First-principles data

Within PET-OMAD-S (machine-learned potential), L10 TiAl is found to have a heat of formation of -0.41 eV/atom. When it is measured, the formation enthalpy is -72.7 kJ/mol.
HfTiSe<sub>2</sub>Te<sub>2</sub> (P2/m) was studied in optB88-vdW, where its heat of formation equals -1.05 eV/atom.
MnNi<sub>5</sub>Sn<sub>2</sub>N<sub>2</sub> (I4/mmm) was studied in HSE, where its heat of formation equals -0.12 eV/atom.
Within LDA, NbCu<sub>5</sub> (F-43m) is found to have a heat of formation of 0.09 eV/atom.
Hf4PtAg (P4/mmm) was studied in RPA@r2SCAN, where its heat of formation equals -0.41 eV/atom.
V<sub>3</sub>RuN (Pm-3m) was studied in GGA-PBEsol, where its heat of formation equals -0.65 eV/atom.
Within PBEsol+D3(BJ), SrCu<sub>2</sub>SiS<sub>4</sub> (I-42m) is found to have a heat of formation of -1.10 eV/atom.
Within TPSS, Hf<sub>4</sub>ZnGaN<sub>2</sub> (P-6m2) is found to have a heat of formation of -1.11 eV/atom.
TaIr (P4/mmm) was studied in LDA, where its heat of formation equals -0.62 eV/atom.
Within BEEF-vdW, BaSrO4 (Cmmm) is found to have a heat of formation of -1.98 eV/atom.
Cd<sub>5</sub>ZnSe<sub>4</sub>Te<sub>2</sub> (P3m1) was studied in r²SCAN, where its heat of formation equals -0.67 eV/atom.
AuAsS2 (Pm) was studied in RPA@r2SCAN, where its heat of formation equals -0.07 eV/atom.
Pb<sub>2</sub>HgSSe<sub>2</sub> (P3m1) was studied in N12, where its heat of formation equals -0.23 eV/atom.
Within r²SCAN, Na<sub>2</sub>Cu<sub>2</sub>HfTe<sub>4</sub> (C2/m) is found to have a heat of formation of -0.74 eV/atom.
La<sub>2</sub>B<sub>2</sub>O<sub>4</sub>SeS (Cm) was studied in SevenNet-0 (machine-learned potential), where its heat of formation equals -2.59 eV/atom.
Within LDA, HfSnPtSe<sub>6</sub> (R3) (remark: doubtful: it includes the strain energy of another functional's geometry) is found to have a heat of formation of -0.61 eV/atom.
Within r2SCAN+rVV10, BaCaZnMg (F-43m) is found to have a heat of formation of -0.06 eV/atom.
Within WC, Ba<sub>2</sub>Y<sub>2</sub>LiAg<sub>3</sub> (I4mm) (remark: doubtful: it includes the strain energy of another functional's geometry) is found to have a heat of formation of -0.17 eV/atom.
Within GGA-PBEsol, La<sub>4</sub>Pb<sub>3</sub>GeO<sub>4</sub> (I4mm) is found to have a heat of formation of -2.15 eV/atom.
SnGe<sub>3</sub>Te<sub>4</sub> (Pm-3m) was studied in SCAN+rVV10, where its heat of formation equals -0.06 eV/atom.
Mg4HgSeTe4 (I-4) was studied in WC (remark: doubtful: it includes the strain energy of another functional's geometry), where its heat of formation equals -0.77 eV/atom.
Within GAM, V3Al (Pm-3n) is found to have a heat of formation of -0.17 eV/atom.
Within optB86b-vdW, La<sub>2</sub>TaNb<sub>3</sub>Rh<sub>4</sub> (C222) (remark: doubtful: it includes the strain energy of another functional's geometry) is found to have a heat of formation of -0.33 eV/atom.
Cd2GeSn3Se6 (C2/m) was studied in PET-OMAD-S (machine-learned potential), where its heat of formation equals -0.40 eV/atom.
Sc<sub>4</sub>AsP<sub>2</sub>Bi (P2/m) was studied in SCAN+rVV10, where its heat of formation equals -1.40 eV/atom.
CuAgHgSiTe<sub>4</sub> (I-4) was studied in PET-OMat-S (machine-learned potential), where its heat of formation equals -0.12 eV/atom.
Sr2ZnO3 (Immm) was studied in HSE, where its heat of formation equals -2.20 eV/atom.
PtGaAgZn (P4mm) was studied in r²SCAN, where its heat of formation equals -0.14 eV/atom.
Ba<sub>3</sub>SrN<sub>4</sub>Cl<sub>2</sub> (P1) was studied in rev-vdW-DF2 (remark: doubtful: it includes the strain energy of another functional's geometry), where its heat of formation equals -1.40 eV/atom.
TaRuCoAl (P4mm) was studied in HSE (remark: doubtful: it includes the strain energy of another functional's geometry), where its heat of formation equals -0.47 eV/atom.
ScLaPt<sub>2</sub>Al<sub>2</sub> (P-3m1) was studied in r²SCAN, where its heat of formation equals -1.15 eV/atom.
Within rev-vdW-DF2, Ca<sub>2</sub>Zn<sub>3</sub>Se<sub>3</sub>TeS (Cm) (remark: doubtful: it includes the strain energy of another functional's geometry) is found to have a heat of formation of -1.09 eV/atom.